We ran r2SCAN+rVV10 on Sn2SiS4 (P21/m, no. 11) and found that its E_form is -0.6 eV atom⁻¹.

When LaCeH4 (P4/mmm, no. 123) is calculated with DFT (r2SCAN), the E_form is -0.7 eV atom⁻¹.

We ran DFT (r2SCAN) on ZrTi5C6 (C2/m, no. 12) and found that its E_form is -0.9 eV atom⁻¹.

When C8H17ClF2N3O2P (P-1) is calculated with r2SCAN+rVV10, the E_form is -0.5 eV atom⁻¹.

We ran DFT (r2SCAN) on Y2CoPdAl4 (Amm2, no. 38) and found that its E_form is -0.7 eV atom⁻¹.

When SrGa2I6 (R3, no. 146) is calculated with r2SCAN+rVV10, the E_form is -1.0 eV atom⁻¹.

When Tl3PbPu2S6 (C2/m, no. 12) is calculated with r2SCAN+rVV10, the E_form is -1.2 eV atom⁻¹.

We ran DFT (r2SCAN) on PdF3 (R-3c, no. 167) and found that its E_form is -1.5 eV atom⁻¹. As measured, PdF3 (R-3) has a formation enthalpy of -482 kJ/mol.

When Na3Tb3ZrS8 (R-3m) is calculated with DFT (r2SCAN), the E_form is -2.1 eV atom⁻¹.

When Sr2BrClF2 (P4mm, no. 99) is calculated with DFT (r2SCAN), the E_form is -3.5 eV atom⁻¹.

We ran DFT (r2SCAN) on MgPdCuZn (F-43m, no. 216) and found that its E_form is -0.4 eV atom⁻¹.

When Ni5GeB2 (I4/mcm, no. 140) is calculated with DFT (r2SCAN), the E_form is -0.2 eV atom⁻¹.